Calculated properties

According to r2SCAN, tetragonal Cu<sub>2</sub>MgSiS<sub>4</sub> (I-42m, no. 121) has a calculated max. energy gap near E<sub>F</sub> of 2.120 eV and a calculated occupied-unoccupied gap of 2.120 eV. In experiments on Cu2MgSiS4 (Pmn21), the band gap is 3.2 eV (powder, UV/Vis/NIR diffuse reflectance). According to PBEsol, monoclinic Ga<sub>5</sub>InAs<sub>3</sub>Sb<sub>3</sub> (Cm, no. 8) has a formation enthalpy of -0.2 eV/atom. At the MACE-MPA-0 (machine-learned potential) level, a neutral Co vacancy in Ta4CoP (P4/mcc) (24-atom cell, from the pure elements) shows a defect formation enthalpy ΔH<sub>f</sub> of 2.5 eV. At the r²SCAN+D4 level, monoclinic intermetallic Ag<sub>5</sub>Cu<sub>2</sub> (C2/m, no. 12) (remark: doubtful: it includes the strain energy of another functional's geometry) shows a formation enthalpy of 0.1 eV/atom.